Cs3CoF6 (Fm-3m), (1 1 0) surface plane, thickness t = 10.2 Å; DFT (PBE) (remark: not the ground state; doubtful: the run may have ended in a false, metastable or unconverged electronic or spin state); magnetic moment 0.40 μ_B/atom
TaWSe4 (Pmmn), nanosheet, 2 layers thick; PBE+D3(BJ); work function 5.32 eV
Al2AsP (P-4m2); HSE06@PBE; calculated band gap 1.92 eV
rock-salt HfN (Fm-3m), (0 0 1) surface plane, thickness t = 11.3 Å; revPBE; work function 2.15 eV [measured: HfN (Fm-3m): work function 3.7 eV]
KBiS2 (R-3m), (11-20) surface, 6.2 Å film; HSE06@PBE; ionization potential (IP) 4.68 eV
Ni6In2BiSb (Pmm2); DFT (PBEsol); calculated band gap 0.00 eV
Mo2S2SeTe (P3m1), neutral Se monovacancy, 24-site supercell; PBE+D3(BJ); mean radial shift ⟨Δr⟩ of the defect's first neighbours (negative if inward) -0.061 Å; maximum host-atom displacement 0.081 Å
Fe2O3 (R-3c), (0001) surface plane, thickness t = 6.6 Å; DFT (PBEsol); ⟨dNN⟩ 1.837 Å; slab thickness d between the centres of the outermost atoms 5.162 Å; closest atom–atom distance 1.802 Å
wurtzite CdTe (P63mc); HSE06@PBE; calculated largest energy gap near the Fermi level 1.354 eV; calculated E_LUMO − E_HOMO 1.354 eV [measured: CdTe (P63mc): band gap 1.47 eV (film, UV-Vis absorption)]
MoCrSi2 (P21), (0 0 1) surface plane, thickness t = 14.1 Å; DFT (r2SCAN); surface energy γ 2.28 J/m2
GeSiO4 (I41md); DFT-LDA; unit-cell edge length a 6.044 Å; lattice parameter c 5.551 Å
Ta2MoCo (Fm-3m); DFT (PBE); unit-cell edge length a 6.311 Å; crystal density 13.66 g/cm3; ⟨dNN⟩ 2.733 Å; closest atom–atom distance 2.733 Å